Crystal & Space group & System & Theory & Remark & Result & observed \\
\hline
CdHg2Zn3Se6 & Cm & - & SevenNet-l3i5+D3(BJ) (machine-learned potential) & - & shear modulus (Hill average) 13.59 GPa; Young's modulus (Hill average) 37.62 GPa; Poisson's ratio (Hill average) 0.384; longitudinal speed of sound in a polycrystal 3.384 km/s; transverse speed of sound in a polycrystal 1.466 km/s; elastic Debye temperature 166.6 K & - \\
AlAsGa$_{2}$N$_{4}$ & Pm & - & PET-MAD-S 1.6 (machine-learned potential) & - & shear modulus (Hill average) 77.94 GPa; Young's modulus (Hill average) 199.3 GPa & - \\
Au$_{3}$Fe$_{2}$ & I4/mmm & - & EAM (force field) & - & shear modulus (Hill average) 43.00 GPa; Young's modulus (Hill average) 118.4 GPa; elastic constant C11 247.0 GPa; elastic constant C12 118.4 GPa; elastic constant C13 144.0 GPa; elastic constant C33 161.9 GPa & - \\
Li$_{4}$O$_{4}$Si & Cmcm & - & rigid-ion Morse (force field) & - & shear modulus (Hill average) 44.24 GPa; Young's modulus (Hill average) 118.2 GPa; Poisson's ratio (Hill average) 0.336; longitudinal speed of sound in a polycrystal 8.644 km/s; transverse speed of sound in a polycrystal 4.297 km/s; elastic Debye temperature 684.4 K & Li4O4Si (P21/m): Young's modulus 138 GPa (ceramic), Poisson's ratio 0.24 (polycrystal, 293 K, 10% porosity) \\
TiTaSi2 & Pmm2 & - & PET-OMat-S (machine-learned potential) & - & shear modulus (Hill average) 47.56 GPa; Young's modulus (Hill average) 126.4 GPa; Poisson's ratio (Hill average) 0.329; longitudinal speed of sound in a polycrystal 4.934 km/s; transverse speed of sound in a polycrystal 2.490 km/s; elastic Debye temperature 333.9 K & - \\
HfN$_{5}$Zr$_{4}$ & R$\bar{3}$m & - & PET-MAD-S 1.6 (machine-learned potential) & - & shear modulus (Hill average) 131.4 GPa; Young's modulus (Hill average) 326.1 GPa; elastic constant C11 375.5 GPa; elastic constant C12 110.1 GPa; elastic constant C13 144.7 GPa; elastic constant C33 340.0 GPa & - \\
Al$_{2}$Fe$_{3}$Mo$_{3}$ & R$\bar{3}$m & - & MACE-MPA-0 (machine-learned potential) & - & shear modulus (Hill average) 46.03 GPa; Young's modulus (Hill average) 127.5 GPa; elastic constant C11 254.6 GPa; elastic constant C12 144.9 GPa; elastic constant C13 133.2 GPa; elastic constant C33 330.0 GPa & - \\
B$_{8}$CaMg & Pmn2$_{1}$ & - & PET-OMat-S (machine-learned potential) & - & shear modulus (Hill average) 120.9 GPa; Young's modulus (Hill average) 285.6 GPa & - \\
CdZrO3 & Pm-3m & - & MACE-MPA-0 (machine-learned potential) & - & shear modulus (Hill average) 45.05 GPa; Young's modulus (Hill average) 123.5 GPa; elastic constant C11 288.2 GPa; elastic constant C12 93.45 GPa; elastic constant C44 25.31 GPa; Poisson's ratio (Hill average) 0.370 & - \\
AlIn$_{2}$PSb$_{2}$ & P3m1 & - & PBE+D4 & - & shear modulus (Hill average) 24.45 GPa; Young's modulus (Hill average) 63.37 GPa; elastic constant C11 88.48 GPa; elastic constant C12 35.65 GPa; elastic constant C13 29.43 GPa; elastic constant C33 99.84 GPa & - \\
MnNbV & Imma & - & MACE-MPA-0 (machine-learned potential) & - & shear modulus (Hill average) 79.77 GPa; Young's modulus (Hill average) 213.5 GPa; Poisson's ratio (Hill average) 0.338; longitudinal speed of sound in a polycrystal 6.537 km/s; transverse speed of sound in a polycrystal 3.232 km/s; elastic Debye temperature 443.9 K & - \\
AlCu$_{2}$InO$_{4}$ & P$\bar{3}$m1 & - & PBE+D3 & - & shear modulus (Hill average) 46.22 GPa; Young's modulus (Hill average) 125.0 GPa; elastic constant C11 188.1 GPa; elastic constant C12 79.82 GPa; elastic constant C13 98.18 GPa & - \\
In4SbAs2P & P-42m & - & DFT (PBE) & doubtful & shear modulus (Hill average) 21.76 GPa; Young's modulus (Hill average) 56.58 GPa; elastic constant C11 68.39 GPa; elastic constant C12 36.23 GPa; elastic constant C13 36.93 GPa; elastic constant C33 67.14 GPa & - \\
Ag$_{2}$Li$_{3}$Mg$_{3}$ & Amm2 & - & PET-OMat-S (machine-learned potential) & - & shear modulus (Hill average) 12.45 GPa; Young's modulus (Hill average) 33.31 GPa & - \\
CsTlBr3 & Pm-3m & - & SevenNet-0 (machine-learned potential) & - & shear modulus (Hill average) 7.11 GPa; Young's modulus (Hill average) 18.76 GPa; elastic constant C11 34.35 GPa; elastic constant C12 8.73 GPa; elastic constant C44 4.69 GPa; Poisson's ratio (Hill average) 0.319 & - \\
OSeTa & Cmmm & - & SevenNet-0 (machine-learned potential) & - & shear modulus (Hill average) 49.01 GPa; Young's modulus (Hill average) 132.1 GPa & - \\
NTi & - & on the lattice of ZrN & PET-OMAD-S (machine-learned potential) & - & shear modulus (Hill average) 83.24 GPa; Young's modulus (Hill average) 197.3 GPa; elastic constant C11 166.1 GPa; elastic constant C12 73.52 GPa; elastic constant C44 123.2 GPa; Poisson's ratio (Hill average) 0.185 & unstrained NTi (cubic, Fm-3m): shear modulus 192 GPa, Poisson's ratio 0.19; unstrained NTi (rock-salt, Fm-3m): Young's modulus 466 GPa \\
AlAsCo$_{2}$La$_{2}$ & P4mm & - & PET-OMat-S (machine-learned potential) & - & shear modulus (Hill average) 24.17 GPa; Young's modulus (Hill average) 62.82 GPa; elastic constant C11 114.7 GPa; elastic constant C12 39.31 GPa; elastic constant C13 35.89 GPa; elastic constant C33 53.71 GPa & - \\
Nb$_{4}$P$_{5}$Ta & C2/m & - & MACE-MPA-0 (machine-learned potential) & - & shear modulus (Hill average) 64.90 GPa; Young's modulus (Hill average) 169.7 GPa; Poisson's ratio (Hill average) 0.307; longitudinal speed of sound in a polycrystal 5.661 km/s; transverse speed of sound in a polycrystal 2.986 km/s; elastic Debye temperature 393.3 K & - \\
GaNO$_{4}$ & I$\bar{4}$ & - & SevenNet-l3i5+D3(BJ) (machine-learned potential) & - & shear modulus (Hill average) 19.25 GPa; Young's modulus (Hill average) 51.32 GPa; elastic constant C11 85.15 GPa; elastic constant C12 19.04 GPa; elastic constant C13 47.14 GPa; elastic constant C33 64.65 GPa & - \\
AsFSr$_{2}$ & P4/mmm & - & SevenNet-l3i5 (machine-learned potential) & - & shear modulus (Hill average) 21.33 GPa; Young's modulus (Hill average) 54.57 GPa; elastic constant C11 75.64 GPa; elastic constant C12 36.81 GPa; elastic constant C13 16.77 GPa; elastic constant C33 80.15 GPa & - \\
GaP & - & - & PBE+D3 & - & shear modulus (Hill average) 49.37 GPa; Young's modulus (Hill average) 123.5 GPa; elastic constant C11 127.9 GPa; elastic constant C12 59.72 GPa; elastic constant C44 63.28 GPa & shear modulus 56.5 GPa, Young's modulus 140 GPa, C11 140.5 GPa (zinc blende, 300 K), C12 62.03 GPa (zinc blende, 300 K), C44 70.47 GPa (single crystal, 300 K) \\
S$_{5}$TeZn$_{6}$ & P3m1 & - & MACE-MPA-0 (machine-learned potential) & - & shear modulus (Hill average) 26.04 GPa; Young's modulus (Hill average) 68.38 GPa; elastic constant C11 96.22 GPa; elastic constant C12 46.48 GPa; elastic constant C13 35.90 GPa; elastic constant C33 120.9 GPa & - \\
Ni$_{3}$RuSi$_{4}$ & Pm & - & PET-OMat-S (machine-learned potential) & - & shear modulus (Hill average) 89.53 GPa; Young's modulus (Hill average) 230.2 GPa; Poisson's ratio (Hill average) 0.285; longitudinal speed of sound in a polycrystal 6.801 km/s; transverse speed of sound in a polycrystal 3.727 km/s; elastic Debye temperature 532.5 K & - \\
HgMgSe$_{2}$ & P3m1 & - & DFT (PBE) & - & shear modulus (Hill average) 14.31 GPa; Young's modulus (Hill average) 38.69 GPa; elastic constant C11 64.92 GPa; elastic constant C12 37.26 GPa; elastic constant C13 29.15 GPa & - \\
AlN & - & - & PET-OMAD-S (machine-learned potential) & - & shear modulus (Hill average) 117.0 GPa; Young's modulus (Hill average) 292.1 GPa; elastic constant C11 370.1 GPa; elastic constant C12 130.8 GPa; elastic constant C13 93.81 GPa; elastic constant C33 362.1 GPa & shear modulus 127 GPa (ceramic), Young's modulus 320 GPa (ceramic, hot isostatically pressed), C11 410 GPa, C12 149 GPa (wurtzite, 298 K), C13 98.9 GPa (single crystal, 300 K), C33 395 GPa (wurtzite) \\
LaLiO$_{6}$Ti$_{2}$ & P4/mmm & - & DFT (PBE) & - & shear modulus (Hill average) 84.89 GPa; Young's modulus (Hill average) 219.9 GPa; elastic constant C11 321.4 GPa; elastic constant C12 86.99 GPa; elastic constant C13 122.2 GPa & - \\
LuMnRh$_{2}$ & Fm$\bar{3}$m & - & PET-OMat-S (machine-learned potential) & - & shear modulus (Hill average) 58.37 GPa; Young's modulus (Hill average) 152.9 GPa; elastic constant C11 196.9 GPa; elastic constant C12 102.5 GPa; elastic constant C44 67.25 GPa; Poisson's ratio (Hill average) 0.310 & - \\
Hg$_{4}$SSe$_{2}$Te & Pm & - & Stillinger-Weber (force field) & - & shear modulus (Hill average) 18.06 GPa; Young's modulus (Hill average) 48.57 GPa; Poisson's ratio (Hill average) 0.344; longitudinal speed of sound in a polycrystal 3.060 km/s; transverse speed of sound in a polycrystal 1.490 km/s; elastic Debye temperature 163.0 K & - \\
tetragonal GeS$_{2}$ & I$\bar{4}$2d & - & DFT-LDA & - & shear modulus (Hill average) 18.16 GPa; Young's modulus (Hill average) 44.85 GPa; elastic constant C11 51.21 GPa; elastic constant C12 1.12 GPa; elastic constant C13 33.25 GPa & GeS2 (amorphous): shear modulus 6.06 GPa (glass, listed for glass transition range), Young's modulus 20 GPa \\
Ga$_{2}$In$_{2}$SSe$_{3}$ & P3m1 & - & MACE-MPA-0+D3(BJ) (machine-learned potential) & - & shear modulus (Hill average) 14.35 GPa; Young's modulus (Hill average) 35.36 GPa; elastic constant C11 75.43 GPa; elastic constant C12 27.93 GPa; elastic constant C13 5.10 GPa; elastic constant C33 20.27 GPa & - \\
CTa & P6$_{3}$/mmc & started as wurtzite & SevenNet-0 (machine-learned potential) & - & shear modulus (Hill average) 48.40 GPa; Young's modulus (Hill average) 136.0 GPa; energy relative to the P-62m structure -215.9 meV/atom & CTa (Fm-3m): shear modulus 216 GPa (room-temperature experiment of Brown et al. 1966), Young's modulus 540 GPa \\